Computed values

RuIrCu2Al8 [#89], Ag at the Cu position (Ag_Cu) (next to 8 Al and 2 Ru), 1 out of 8; r²SCAN; substitution energy 1.14 eV
ordered Sr0.75Ca0.25Se [#221]; r2SCAN+D3(BJ); theoretical largest gap near E_F 2.541 eV; theoretical energy separation between the highest filled and lowest empty states 2.541 eV
ordered YAgSe0.75S0.25Te [#6]; HSE; theoretical bandgap energy 2.33 eV
YScIr [#189]; r²SCAN; E_f -0.83 eV per atom
TiNbCSn [#187], Ga at the Sn position (Ga_Sn) (next to 6 Nb and 6 Sn), 1 out of 8; BEEF-vdW; DOS within ~0.4 eV of E_F 0.526 states/eV per atom
Cs2TlTiBr6 [#139], Cl at the Br position (Cl_Br), 1 out of 18; HSE; substitution energy -0.43 eV
In4Al2NP5 [#6], Ge at the P position (Ge_P) (site 4 of 5), 1 out of 10; vdW-DF-cx (remark: doubtful: the moment doesn't fit the electron count, so bands are partly filled on this k-mesh); net spin magnetisation per cell 0.689 Bohr magnetons; largest local magnetic moment (spin contribution) 0.217 Bohr magnetons
CaMg5Sn6, (010)-oriented film, ~14 Å slab cut parallel to {110} of the tetragonal parent structure, with Zn occupying the outermost Mg sites; r²SCAN (remark: doubtful); DOS within ~0.2 eV of E_F 0.359 states/eV per atom
MgLa2Ir4Si3 [#21], Ni at the Ir position (Ni_Ir) (site 2 of 3), 1 out of 12; HSE (remark: doubtful: it includes the strain energy of another functional's geometry); substitution energy 1.46 eV
Lu3NiGa2In2Ge [Amm2]; r²SCAN; DOS within ~0.4 eV of E_F 0.368 states/eV per atom; mixing energy relative to Lu3NiGa2Ge3 and Lu3NiGa2In3 in the P-62m structure 10.96 meV per atom
Ta2Mo5 [#166], neutral vacant Mo site (Va_Mo) (next to 2 Mo and 6 Ta), Ta-rich limit, 28-atom supercell; r2SCAN+SOC; ΔE_f 3.59 eV
RhCu5(10-10) slab [#155], 7.6 Å thick; r²SCAN; DOS within ~0.2 eV of E_F 0.474 states/eV per atom
YZnGa3(1 0 0) slab [#107], 12.5 Å thick; r²SCAN; theoretical bandgap energy 0.00 eV
SbTe [#164], Ta at the Sb position (Ta_Sb) (site 1 of 3), 1 out of 18; MS-B86bl (remark: doubtful: the moment doesn't fit the electron count, so bands are partly filled on this k-mesh); net spin magnetisation per cell 1.87 Bohr magnetons; largest local magnetic moment (spin contribution) 1.029 Bohr magnetons
Mo3VS6Se2 [#187], Sb at the Mo position (Sb_Mo) (site 2 of 2), 1 out of 9; r2SCAN+rVV10; lattice parameter a 3.254 Å; c-axis length 24.97 Å; average distance from the dopant site to its 6 nearest neighbors 2.576 Å; ΔV/V (per-atom volumes) 2.531 %
D022 TaPd3 [#139], Ag at the Ta position (Ag_Ta), 1 out of 9; r2SCAN+rVV10; DOS within ~0.4 eV of E_F 0.432 states/eV per atom
ScHfRhZn [#99]; PET-OMat-S (machine-learned potential); lowest zone-center optical phonon frequency (negative if imaginary) 107.9 1/cm
TaWSe3Te [P3m1], neutral Te-on-W antisite (next to 6 Se), 36-atom cell; rVV10 (remark: doubtful: the cells may differ in a second way, such as a distortion that only some of them made, so their differences needn't come from the stated change); DOS within ~0.4 eV of E_F 0.471 states/eV per atom
ZrCu5 [#191], Mo at the Zr position (Mo_Zr), 1 out of 6; GGA-PBEsol; DOS within ~0.4 eV of E_F 0.694 states/eV per atom
Zr4RhGe [I422], Y substituting for Zr, 1 in 16; GGA-PBEsol; substitution energy 0.43 eV
Ni3GeSi [#187]; SevenNet-0 (machine-learned potential) (remark: without LO-TO splitting); highest-frequency Γ mode without LO–TO splitting 393 1/cm
HfPdSi2 [Pmc21], (010) surface, 20.9 Å film; HSE; DOS within ~0.2 eV of E_F 0.417 states/eV per atom
ordered Ge0.125Si0.875 [#51]; r²SCAN; lattice parameter a 3.865 Å; unit-cell edge length b 7.738 Å; c-axis length 10.92 Å
ordered InAs0.5Sb0.5 [#122]; HSE; theoretical largest gap near E_F 0.218 eV; theoretical energy separation between the highest filled and lowest empty states 0.218 eV [experiment: InAs0.5Sb0.5 (alloy, zinc blende, F-43m): band gap 0.11 eV (film, 5 K, magneto-infrared transmission)]
In4N3P [#6], neutral P interstitial (P_i), calculated in a cell of 32 atoms; TASK; net spin magnetisation per cell 1 Bohr magnetons; largest local magnetic moment (spin contribution) 0.200 Bohr magnetons
Y8Ti [#139]; PET-MAD-S 1.6 (machine-learned potential); E_f 0.16 eV per atom
PbAl2ZrO6(10-10) slab [#164], 9.0 Å thick; HSE; surface formation energy 0.03 J/m²
CdHg2Zn3S6 [#156], Ga at the Zn position (Ga_Zn) (site 1 of 3), 1 out of 12; optB88-vdW (remark: doubtful: it includes the strain energy of another functional's geometry); substitution energy 0.81 eV
BaZnBiSb [I4/mmm]; PET-OMAD-S (machine-learned potential); volume per atom 30.0 Å³/atom
CaZnSn(10-10) slab [#186], 16.0 Å thick; v2-sregTM; work function Φ 4.22 eV
Ni2CuSn4(10-11) slab [#166], 10.7 Å thick; HSE (remark: doubtful: it includes the strain energy of another functional's geometry); surface formation energy 0.89 J/m²
TaNb2W4Mo [#47], Ti at the Nb position (Ti_Nb), 1 out of 8; GGA-PBEsol; DOS within ~0.4 eV of E_F 0.572 states/eV per atom